At the PBEsol level, Ag12Ga3Sn intermetallic (space group P4/mmm) shows a B0 of 105 GPa.

At the mBJ level, gallium aluminum arsenide (Ga4Al3As7) (space group C2) (C2 configuration, 48% heteroatomic pairs) shows a calculated energy band gap of 2.01 eV.

At the HSE06 level, In7P2As2Sb3 (space group R3m) shows a calculated energy band gap of 0.00 eV.

At the LDA level, Ag5Pt4Ni (space group Pmmm) (on the lattice of Co5Pt4Ni) shows an electronic DOS in a window of about ±0.2 eV centered on the Fermi energy of 0.728 states/eV per atom.

According to MACE-MPA-0 (machine-learned potential), B20 CoSi (space group P213) (-1.5% biaxial strain in the (110) plane) has a strain energy of 7.435 meV per atom and a mean in-plane stress (negative in compression) of -7.559 GPa.

At the PET-OMat-S (machine-learned potential) level, Cu3SbSe4 (space group Pmm2) shows a relative energy vs. I-42m ordering of 52.88 meV per atom.

According to LDA, Pt2PdAsTe (space group P21/m) (remark: doubtful: it includes the strain energy of another functional's geometry) has a formation enthalpy of -0.11 eV atom⁻¹.

At the PBEsol level, L12 PtFe3 (space group Pm-3m) (+3% [110] uniaxial strain) shows a cell volume per atom of 12.5 Å^3/atom. As measured, unstrained PtFe3 (Pm-3m) has a volume of 14.49 Å³/atom (diffraction).

At the SCAN level, BAl4As4Sb (space group I-4m2) shows an electron band mass of 0.21 m0.

According to r²SCAN, SnHgCu2SSe3 (space group Cm) (-1.5% [001] uniaxial strain) has a cell volume per atom of 23.7 Å^3/atom.

At the SevenNet-0 (machine-learned potential) level, lead zirconium titanium oxide (Pb3ZrTi2O9) (space group P4/mmm) shows a lowest optical-branch frequency at the BZ center (negative for an imaginary mode) of -225.8 1/cm.

According to OFR2, MnP-type IrSi (space group Pnma) (+4.5% [010] uniaxial strain) has an electronic DOS in a window of about ±0.2 eV centered on the Fermi energy of 0.523 states/eV per atom, a strain energy of 6.440 meV per atom and a stress along the uniaxial loading direction (positive for tension) of 2.300 GPa.

According to rVV10, C10H12As2O8S2 (space group P-1) has a formation enthalpy of -0.41 eV atom⁻¹.

According to r²SCAN, Hf7AlC2N2 (space group Pmm2) has an electronic DOS in a window of about ±0.4 eV centered on the Fermi energy of 0.445 states/eV per atom.

According to HSE06, lanthanum tin lead oxide (La4SnPbO10) (space group P2/m) (+4.5% [010] uniaxial strain) has a calculated Eg^dir of 2.569 eV, a reciprocal of the direction-averaged inverse hole effective mass of 1.817 m0, a strain energy of 19.28 meV per atom and a stress along the uniaxial loading direction (positive for tension) of 9.831 GPa.

According to r²SCAN+D3(BJ), AlGa5N5As (space group P-6m2) has a cell volume per atom of 14.1 Å^3/atom.